DFT results

At the PBEsol level, H2Cu3O2F4 [P21/c] (remark: not the ground state) shows a highest spin magnetic moment among all atomic sites of 0.699 μ_B.

According to r²SCAN, the point defect Ag_{Au}⁰ (next to 1 Ag and 7 In) in Au3Ag2In4 [P3m1] (36-atom supercell) has an average DOS within approximately ±0.4 eV of the Fermi level of 0.339 states/eV per atom.

According to PBEsol, the point defect Fe_{V} in ZrTi3V2C6 [C2/m] (substituted fraction x = 1/6) (remark: doubtful) has a M_tot per cell of 0.293 μ_B.

According to r²SCAN, HfRuNiSi2 (100) [I-4m2] (film 7.6 angstroms in thickness) has a surface formation energy of 2.48 J/m².

According to BEEF-vdW, the point defect Mo_{Pd}⁰ in MoPd12 [Im-3] (palladium-rich, 26 atoms/cell) (remark: doubtful: it includes the strain energy of another functional's geometry) has an energy of formation of -0.28 eV.

At the DD-r²SCANH level, the point defect F_{O} (site 2 of 2) in Mn3B2O6 [Pnnm] (substituted fraction x = 1/24) (remark: not the ground state) shows a theoretical widest gap in the density of states around EF of 2.278 eV, a theoretical HOMO-LUMO gap of 2.006 eV, a M_tot per cell of 59 μ_B and a highest spin magnetic moment among all atomic sites of 4.486 μ_B.

According to PBEsol, hexagonal gadolinia (11-20) (film 3.7 angstroms in thickness) has an ionization potential of 4.32 eV.

At the HSE06 level, the (110) surface of Zr2NbAu [P4/mmm] (7.3 Å film) shows a workfunction of 4.05 eV.

According to r²SCAN, the (010) surface of HfTi2Sb [Cmcm] (10.0 Å film) has a workfunction of 3.21 eV.

In experiments on bulk Au0.5Pt0.5 (alloy), the band gap is 0 eV (metallic, no gap). At the HISS level, the (10-10) surface of PtAu [P63/mmc] (14.5 Å film) shows a theoretical bandgap energy of 0.00 eV.

In experiments on ErMn2Ge2 (I4/mmm), the ordered moment is 6.81 μB (polycrystal, for Er, 1.8 K, neutron powder diffraction). At the HSE06 level, ErMn2Ge2 [I4/mmm] shows an average DOS within approximately ±0.2 eV of the Fermi level of 0.862 states/eV per atom, a degree of spin polarisation around EF of -70.08 % and a highest spin magnetic moment among all atomic sites of 3.694 μ_B.

At the HSE06+D3(BJ) level, the point defect C_{B} (site 2 of 2) in boron disulfide [P2_1/c] (substituted fraction x = 1/8) (remark: doubtful: it includes the strain energy of another functional's geometry) shows a substitutional energy of 3.41 eV.

According to r²SCAN, neutral vanadium on the silicon site in vanadium disilicide [I4/mmm] (27-atom supercell) has an average DOS within approximately ±0.4 eV of the Fermi level of 0.453 states/eV per atom.

According to AM05, Rb2K4SbBi [P-6m2] has a theoretical HOMO-LUMO gap of 0.138 eV.

According to TM, yttrium disulfide (001) [P2_1/c] (film 7.7 angstroms in thickness) (remark: doubtful: it includes the strain energy of another functional's geometry) has a surface formation energy of 0.82 J/m².

According to MGGAC, Y3Au2Zn (110) [P4/mmm] (film 10.1 angstroms in thickness) has a workfunction of 3.55 eV.

At the r²SCAN level, D022 WNi3 shows a formation enthalpy of -0.04 eV atom⁻¹.

According to HISS, the (100) surface of TaAu5 [C2/m] (6.0 Å film) has a theoretical bandgap energy of 0.00 eV.

According to r²SCAN, Zr substituting for W (site 1 of 3) in TaNbW4Mo2 [P-4m2] (25% Zr) has an average DOS within approximately ±0.4 eV of the Fermi level of 0.731 states/eV per atom.

At the HSE06 level, Ta3B2 (101) [P4/mbm] (film 5.8 angstroms in thickness) (remark: doubtful: it includes the strain energy of another functional's geometry) shows a surface formation energy of 3.97 J/m².

At the HSE06 level, P substituting for O (site 1 of 3) in WAlO4 [C2/m] (4.17% P) shows a theoretical HOMO-LUMO gap of 1.553 eV, a M_tot per cell of 1 μ_B and a highest spin magnetic moment among all atomic sites of 0.370 μ_B.

At the r²SCAN level, MgHgSe2 (110) [I-42d] (film 8.5 angstroms in thickness) shows a surface formation energy of 0.34 J/m².

According to r²SCAN+SOC, MgGa2 (0001) [P6_3/mmc] (film 6.8 angstroms in thickness) (remark: doubtful: the cells may differ in a second way, such as a distortion that only some of them made, so their differences needn't come from the stated change) has a surface formation energy of 1.42 J/m².

At the PBEsol level, the point defect Va_{Se}⁰ (next to 4 Pd) in Pd5CuSe8 [I-4m2] (28-atom supercell) shows an average DOS within approximately ±0.4 eV of the Fermi level of 0.501 states/eV per atom.

According to HISS, Ti2Nb2CN3 (110) [P4/mmm] (film 8.6 angstroms in thickness) has a theoretical bandgap energy of 0.00 eV.

At the HSE06 level, the point defect Va_{Te}⁰ (5-fold site) in BaCaZnTe3 [Cmcm] (36-atom supercell) shows a maximum host-atom displacement Δr_max of 0.792 Å.

According to r²SCAN, Cl substituting for O (5-fold site) in CdZnSnO4 [Pmma] (6.25% Cl) (remark: doubtful: the result may have an error that comes from the set-up or the analysis) has an average nearest-neighbor distance at the 5-coordinate dopant site of 2.661 Å.

At the HISS level, a (100) slab of CaNi2Ga2 (~8 Å thick, outermost Ca replaced by Eu) shows a theoretical bandgap energy of 0.00 eV.

Experimentally, ZnGeAs2 (I-42d) has a band gap of 1.15 eV. According to DD-RSH-CAM, chalcopyrite zinc germanium arsenide has a theoretical widest gap in the density of states around EF of 1.024 eV and a theoretical HOMO-LUMO gap of 1.024 eV.

At the HISS level, the point defect Va_{Hf}⁰ in HfNbCSn [P-3m1] (32-atom supercell) shows an average DOS within approximately ±0.4 eV of the Fermi level of 0.296 states/eV per atom.

At the PBEsol level, CsThS2F (100) [P2_1/m] (film 7.9 angstroms in thickness) shows an ionization potential of 5.20 eV.

At the PBEsol level, the (10-11) surface of Rh3In4 [R-3m] (11.5 Å film) shows a surface formation energy of 1.46 J/m².